Computed values

| compound | space group | case | functional | remark | result | experiment |
|---|---|---|---|---|---|---|
| orthorhombic barium disilicide | Pnma | (010)-plane biaxial strain: -1.5% | hybrid DFT (HSE06) | - | calculated minimum direct band gap 1.378 eV | BaSi2 (Pnma): smallest direct gap 1.39 eV (film, 500 nm, 295 K, direct absorption edge from photocurrent spectrum) |
| ordered PbSe0.5Te0.5 | Pmn21 | - | GW (G0W0 from PBEsol) | - | calculated electronic band gap 0.8 eV | PbSe0.5Te0.5 (alloy, Fm-3m): band gap 0.3 eV (300 K, optical gap) |
| tin(IV) selenide | R-3m | +3% [11-20] uniaxial strain | HSE06+D3 | - | unit-cell parameter c 19.28 Å; mass per unit volume 5.557 g/cm3; nearest-neighbor distance averaged over all atoms 2.676 Å; shortest center-to-vertex distance in the Se coordination polyhedron 2.676 Å; longest Se–neighbour distance in the first coordination sphere 2.727 Å; average transverse strain -0.802 % | unstrained SnSe2 (trigonal, P-3m1): density 6.01 g/cm³ |
| Co3Pt2Cu intermetallic | C2/m | - | DFT (PBEsol) | - | formation energy 0.0 eV atom⁻¹ | - |
| GaB4N3P2 | R3m | - | DFT (PBEsol) | - | median of the energy distribution of optical transitions 7.105 eV | - |
| Nb2Co2GeTi | Pmc21 | - | SG4 | - | calculated electronic band gap 0.0 eV | - |
| MgHgZn2Te4 (magnesium mercury zinc telluride) | R3m | - | DFT (PBEsol) | - | volume 31 Å³ per atom | - |
| SrHg2Sn2 | P21/m | - | LDA (VWN) | - | D(E) averaged from about 0.2 eV below to about 0.2 eV above EF 0.236 states/eV per atom | - |
| Ni7AgIn4 | Imm2 | at 7.5 GPa | DFT (r2SCAN) | - | volume 14 Å³ per atom | - |
| Zr4Co5Ag3Sn4 intermetallic | P-43m | - | DFT (PBEsol) | - | D(E) averaged from about 0.4 eV below to about 0.4 eV above EF 0.571 states/eV per atom; spin polarization near EF -27.92 %; Voigt–Reuss–Hill shear modulus 33.62 GPa; VRH Young's modulus 93.93 GPa; C11 169.4 GPa; C12 142.7 GPa | - |
| BeGePSb | Cc | - | PET-MAD-S 1.6 (machine-learned potential) | - | B0 68 GPa | - |
| Y2Pt4InGa intermetallic | P-3m1 | - | DFT (LDA) | - | D(E) averaged from about 0.2 eV below to about 0.2 eV above EF 0.511 states/eV per atom | - |
| Ga8TeSe4S3 | P3m1 | - | r2SCAN+D3(BJ) | - | hole effective mass mh* harmonically averaged over directions 0.273 m₀ | - |
| FeCo2InN (iron cobalt indium nitride) | P4/mmm | - | PET-OMat-S (machine-learned potential) | - | formation energy -0.1 eV atom⁻¹ | - |
| Al3Ga4P6As | R3m | - | MACE-MPA-0 (machine-learned potential) | - | formation energy -0.5 eV atom⁻¹ | - |
| Hf3S (hafnium sulfide) | P6322 | - | SevenNet-0 (machine-learned potential) | doubtful: it relaxed to a cell whose proportions differ from the given one's by over 8% | volume 21 Å³ per atom | - |
| Cs2NpBr6 (cesium neptunium bromide) | Fm-3m | - | DFT (r2SCAN) | doubtful: the cell isn't fully relaxed | largest on-site spin moment 3.199 μB | - |
| Hf5Au3 | P4/mmm | - | MACE-MPA-0 (machine-learned potential) | without LO-TO splitting | highest-frequency Γ mode without LO–TO splitting 153 cm⁻¹ | - |
| SnGe5 (tin germanide) | P21/m | under biaxial strain of +1.5% in the (001) plane, other dimensions fixed | DFT (PBEsol) | - | calculated electronic band gap 0.0 eV | - |
| cesium hexafluoroscandate | Fm-3m | - | hybrid DFT (HSE06) | doubtful: two programs disagree under PBEsol | median of the energy distribution of optical transitions 15.00 eV | - |
| Zn2TiO4 | P4322 | +0.75% biaxial strain in the (001) plane | DFT (PBEsol) | - | calculated electronic band gap 2.3 eV | unstrained Zn2TiO4 (cubic inverse spinel, Fd-3m): optical gap 3.44 eV (direct Tauc plot, phase assigned within multiphase powder, diffuse reflectance Tauc plot) |
| K2ScTlCl6 (potassium scandium thallium chloride) | R3 | R3 chemical order, 80% hetero-pairs | hybrid DFT (HSE06) | - | energy measured from that of the R3 ordering with an unlike-pair fraction of 100% -2.173 meV/atom | - |
| Nb3Ru4In | R-3m | - | DFT (LDA) | - | D(E) averaged from about 0.2 eV below to about 0.2 eV above EF 1.021 states/eV per atom | - |
| Hf4N3 (hafnium nitride) | C2/m | (001)-plane biaxial strain: -1% | AM05 | - | D(E) averaged from about 0.2 eV below to about 0.2 eV above EF 0.340 states/eV per atom | - |